Simulation summary

Task: estimate the HSE06+BSE result for tetragonal MgB2GeN4 in I-42m, no. 121 (under 8 GPa).
Answer: refractive index at 589 nm including excitonic effects 2.299

Task: estimate the HSE06+BSE result for anticotunnite lithium sulphide.
Answer: refractive index at 589 nm including excitonic effects 2.390

Task: estimate the HSE06+BSE result for cubic Al6GaBN8 in F-43m, no. 216 (under 4.5 GPa).
Answer: refractive index at 589 nm including excitonic effects 2.220

Task: estimate the HSE06+BSE result for monoclinic CaGe4O9 in C2, no. 5 (-1% (010) biaxial strain).
Answer: refractive index at 589 nm including excitonic effects 1.877

In experiments on unstrained BN (zincblende, F-43m), the refractive index is 2.1.
Q: What does HSE06+BSE give for BN in F-43m (+3.6% uniaxial strain along [001])?
A: The refractive index at 589 nm including excitonic effects is 2.260.

Experimentally, unstrained BAs (zincblende, F-43m) has a refractive index of 3.04 (at 908 nm).
Q: What does HSE06+BSE give for cubic boron arsenide in F-43m, no. 216 (sheared by +3.38% between the [110] and [001] axes)?
A: The refractive index at 589 nm including excitonic effects is 3.363.

Task: estimate the HSE06+BSE result for Mg3ZnO4 in P4/nmm (-2.25% biaxial strain in the (001) plane).
Answer: refractive index at 589 nm including excitonic effects 1.893

When GaN (F-43m) is measured, the refractive index is 2.5 (zincblende, at 413 nm).
Q: What does G0W0+BSE give for zincblende gallium(III) nitride in F-43m, no. 216?
A: The refractive index at 589 nm including excitonic effects is 2.436.

Experiment gives ZnS (F-43m) a refractive index of 2.368 (sphalerite, visible).
Q: What does HSE06+BSE give for cubic zinc sulphide?
A: The refractive index at 589 nm including excitonic effects is 2.546.

Q: What does HSE06+BSE give for trigonal ordered Sc0.25Ga0.5Al0.25N in P3m1, no. 156?
A: The refractive index at 589 nm including excitonic effects is 2.456.

Experimentally, MgSiO3 (clinoenstatite) has a refractive index of 1.66 (at 589 nm, single value).
Q: What does HSE06+BSE give for akimotoite (magnesium metasilicate) in R-3, no. 148?
A: The refractive index at 589 nm including excitonic effects is 1.773.

Q: What does G0W0+BSE give for ZnGa2SiN4 in I-42m?
A: The refractive index at 589 nm including excitonic effects is 2.239.

Task: estimate the G0W0+BSE result for ilmenite-type ZnGeO3 in R-3.
Answer: refractive index at 589 nm including excitonic effects 2.011

Task: estimate the HSE06+BSE result for orthorhombic ordered LuSBr0.5I0.5 in Pmm2, no. 25.
Answer: refractive index at 589 nm including excitonic effects 2.378

Task: estimate the G0W0+BSE result for monoclinic AlBaSiN3 in P2_1, no. 4.
Answer: refractive index at 589 nm including excitonic effects 2.316

Task: estimate the HSE06+BSE result for MgBi2HfO6 in R3 (+3% shear strain between [11-20] and [0001]).
Answer: refractive index at 589 nm including excitonic effects 2.487

Task: estimate the HSE06+BSE result for orthorhombic ordered Mg0.5Zn0.5O in Pmmn, no. 59.
Answer: refractive index at 589 nm including excitonic effects 1.979

Q: What does HSE06+BSE give for hexagonal LiKSe in P-6m2, no. 187?
A: The refractive index at 589 nm including excitonic effects is 2.320.

Task: estimate the HSE06+BSE result for rhombohedral ordered LaIn0.5Ga0.5O3 in R-3, no. 148.
Answer: refractive index at 589 nm including excitonic effects 2.189

As measured, BaFCl (P4/nmm) has a refractive index of 1.64 (tetragonal, single value).
Q: What does G0W0+BSE give for BaFCl in P4/nmm?
A: The refractive index at 589 nm including excitonic effects is 1.713.

Q: What does HSE06+BSE give for orthorhombic Hf2N2S in Immm, no. 71 (uniaxial strain ε = -3.6% along [010])?
A: The refractive index at 589 nm including excitonic effects is 2.863.

Experiment gives HfO2 (monoclinic, P21/c) a refractive index of 2.01 (film, at 550 nm, spectroscopic ellipsometry).
Q: What does HSE06+BSE give for monoclinic HfO2 in P21/c?
A: The refractive index at 589 nm including excitonic effects is 2.212.

Task: estimate the HSE06+BSE result for rhombohedral BiCd2SbO6 in R-3, no. 148.
Answer: refractive index at 589 nm including excitonic effects 2.488

Task: estimate the HSE06+BSE result for orthorhombic Mg2CaS3 in Immm, no. 71.
Answer: refractive index at 589 nm including excitonic effects 2.433